DFT results

| Crystal | Symmetry | Case | experiment | Functional | Result |
|---|---|---|---|---|---|
| triclinic Ti8TaSi15O47N | #1 | - | - | r2SCANh | volume 12 Å³ per atom |
| tetragonal ruthenium gallium aluminum germanide (Ru2GaAlGe) | #141 | (001) slab, sites: 2 | - | RPA, on RPBE's structures | adsorption energy of H in the RPA -0.33 eV; adsorption energy of CO in the RPA -0.07 eV; adsorption energy of H less that of CO in the RPA -0.26 eV |
| trigonal potassium hafnium nitride (K3Hf6N8) | #162 | - | - | r²SCAN | bulk modulus 129 GPa |
| rhombohedral osmium selenide (Os3Se8) | #148 | - | - | r²SCAN | magnetic moment 0.0 μB per atom |
| K2La5In2Te6 | P-3m1 | - | - | r2SCAN+rVV10 | shear modulus 23 GPa; Young's modulus 57 GPa |
| triclinic ordered Ga0.5Al1.5O3 | #2 | - | Ga0.5Al1.5O3 (alloy, R-3c): band gap 7.88 eV (film, XPS energy-loss onset) | HSE | theoretical least direct gap 5.94 eV |
| cubic Mg-Au-In compound MgAuIn | #216 | - | - | GGA-PBEsol | bulk modulus 73 GPa |
| tetragonal nickel platinum boride (Ni4PtB3) | #140 | (213) slab, without spin polarization | - | r²SCAN | surface energy 1.5 J/m² |
| Rb3As2Cl9 | P63/mmc | - | - | r²SCAN | formation energy -1.5 eV per atom |
| Sc2CoAl3 | P63/mmc | - | - | r²SCAN | bulk modulus 109 GPa |
| RbBa2PCl2 | P-3m1 | - | - | r2SCAN+rVV10 | formation energy -2.1 eV per atom |
| monoclinic C2H6ON2 | #14 | (010) slab | - | r2SCAN+rVV10 | surface energy 0.2 J/m² |
| tetragonal yttrium protactinium arsenide (YPaAs3) | #129 | (001) slab, slab: large | - | RPBE | adsorption energy of H by RPBE 0.39 eV; adsorption energy of CO by RPBE -0.42 eV; adsorption energy of H less that of CO by RPBE 0.81 eV |
| trigonal CsGa(SeO4)2 | #147 | (0001) slab | - | r2SCAN+rVV10 | semilocal ionisation energy 5.96 eV; semilocal electron affinity 1.93 eV |
| BaCuSi | P63/mmc | (10-13) surface, another cut | - | r²SCAN | surface energy 0.8 J/m² |
| BiAlSn6O16 | Cm | - | - | HSE | theoretical band gap 1.8 eV |